Simulation summary

Cr3Si-type Nb<sub>3</sub>Pt, Zr-on-Nb substitution (Zr<sub>Nb</sub>), substituted fraction x = 1/24 by PBE (remark: doubtful: it includes the strain energy of another functional's geometry) => substitutional energy -0.3 eV
LaZnSbS (P4/nmm) by r²SCAN => DOS within ~0.4 eV of E<sub>F</sub> 0.113 states/eV per atom
sillimanite (Al<sub>2</sub>SiO<sub>5</sub>) by HSE06@PBE => calculated max. energy gap near E<sub>F</sub> 7.089 eV, calculated energy of the lowest unoccupied state relative to the highest occupied state 7.089 eV [lab value: band gap = 9.1 eV (single crystal, XPS valence edge plus core-level electron energy loss onset)]
NbMoS<sub>4</sub> (niobium molybdenum sulfide) (P-6m2), As-on-S substitution (As<sub>S</sub>) (next to 3 Nb), substituted fraction x = 1/16 by PBE => DOS within ~0.4 eV of E<sub>F</sub> 0.405 states/eV per atom
ZrSnTe<sub>4</sub> (zirconium tin telluride) (P2/m) by PBE+D3(BJ) => DOS within ~0.2 eV of E<sub>F</sub> 0.468 states/eV per atom
CdHg<sub>2</sub>Se<sub>3</sub> (cadmium mercury selenide) (P3m1), (11-20) facet, 8.7 Å thick layer by PBE => IP 5.4 eV
rock-salt CrTe by r²SCAN+rVV10 => DOS within ~0.2 eV of E<sub>F</sub> 0.372 states/eV per atom, mean Fermi speed 7.781 10⁵ m/s, spin polarization near the Fermi level 100 %, largest single-site spin moment (m<sub>max</sub>) 3.949 μB [lab value: CrTe (NiAs type, P63/mmc): ordered moment = 2.45 μB (for Cr)]
YSc<sub>7</sub>N<sub>8</sub> (yttrium scandium nitride) (C2/m) by PBEsol => lattice parameter a 20.95 angstrom, b-axis lattice constant 3.195 angstrom, lattice parameter c 5.536 angstrom, lattice parameter β (conventional cell) 95.04 °
(0001)-oriented hcp Zn surface, 11.6 Å thick layer by MACE-MPA-0 (machine-learned potential) => specific surface energy 0.3 J m-2 [lab value: surface energy = 0.4 J/m² (single crystal, (0001) face, 298 K, approximate value, cleavage)]
(11-20)-oriented intermetallic K<sub>4</sub>PtNi surface (R-3m), 8.0 Å thick layer by PBEsol (remark: doubtful) => workfunction 2.2 eV
MgZn3O4 (Cm), neutral O vacancy (site 4 of 8), 32-atom cell, from the pure elements by r²SCAN (remark: doubtful: it includes the strain energy of another functional's geometry) => formation energy E<sub>f</sub> 4.9 eV
(0 1 0)-oriented ordered Hf<sub>0.5</sub>Ti<sub>0.5</sub>Ge surface (Amm2), 3.8 Å thick layer by PBE => mean distance to the closest neighbouring atom 2.666 angstrom, film thickness measured between the outermost atomic centers 2.349 angstrom, smallest interatomic separation 2.636 angstrom
KMgAs (potassium magnesium arsenide) (P6<sub>3</sub>mc), (11-20) facet, 8.9 Å thick layer by PET-OMat-S (machine-learned potential) => specific surface energy 0.3 J m-2
MgCdZnO<sub>3</sub> (magnesium cadmium zinc oxide) (Cm), Ni-on-Zn substitution (Ni<sub>Zn</sub>), substituted fraction x = 1/6 by HSE06 (remark: doubtful: the step to a band edge, which was taken from another method's bands, may not hold here) => calculated max. energy gap near E<sub>F</sub> 1.161 eV, calculated energy of the lowest unoccupied state relative to the highest occupied state 1.161 eV
Sr4As2O (I4/mmm), Ca substituting for Sr (10-fold site), 1 in 20 by PBE (remark: doubtful: it includes the strain energy of another functional's geometry) => substitutional energy 0.2 eV
WSi3C4 (P3m1) by PBE => V/N 11 Å³/atom